Simulation summary

DFT-PBEsol gives Mg2ZnAl3Sb3Te3 [Cm] a calculated band gap of 1.40 eV.
When Cu0.8Ni0.2 (alloy) is measured, the band gap is 0 eV (metallic, no gap). hybrid DFT (HSE06) gives Cu4Ni [I4/m] a calculated band gap of 0.00 eV.
Experiment gives bulk Ca2V2O7 (P-1) a band gap of 2.67 eV (powder, UV-visible absorption edge). HISS predicts that the (110) surface of Ca2V2O7 [C2/m] (16.7 Å film) has a calculated band gap of 5.64 eV.
sX-LDA gives a K4AgCl5(110) slab [I4] (13.5 Å thick) a calculated band gap of 4.45 eV.
HISS predicts that a Sc3Pt2In(101) slab [P4/mmm] (9.4 Å thick) has a calculated band gap of 0.00 eV.
OFR2 gives V3Ru5 [Pbam] a calculated band gap of 0.00 eV.
DFT-PBEsol predicts that Ta4Co5 [I4/mmm] has a calculated band gap of 0.00 eV.
hybrid DFT (HSE06) predicts that Sc2Ta3C4 [C2/m] has a calculated band gap of 0.00 eV.
DFT (r2SCAN) gives a (10-10)-oriented film of Ca6PdBi2 (slab thickness of about 7 Å, surface indexed in the ordered cell) a calculated band gap of 0.00 eV.
GW (G0W0 from r2SCAN) gives BaSr2Bi2 [P-3m1] a calculated band gap of 1.18 eV.
DFT (r2SCAN) predicts that a Zr2Mo2C3(11-20) slab [R3m] (6.3 Å thick) has a calculated band gap of 0.00 eV.
r2SCAN+D3(BJ)-ATM gives Ga6NP4As [R3] a calculated band gap of 0.73 eV.
HSE03 predicts that the (11-20) surface of PtPd2Ge4 [R-3m] (9.8 Å film) has a calculated band gap of 0.00 eV.
hybrid DFT (HSE06) gives a SrLa4Pt4(100) slab [I4/m] (14.3 Å thick) a calculated band gap of 0.00 eV.
DFT (r2SCAN) gives a PdAu4Ag4(100) slab [I4/mmm] (8.6 Å thick) a calculated band gap of 0.00 eV.
DFT-PBEsol gives ordered Zr0.5Ti0.5V2N [Imma] a calculated band gap of 0.00 eV.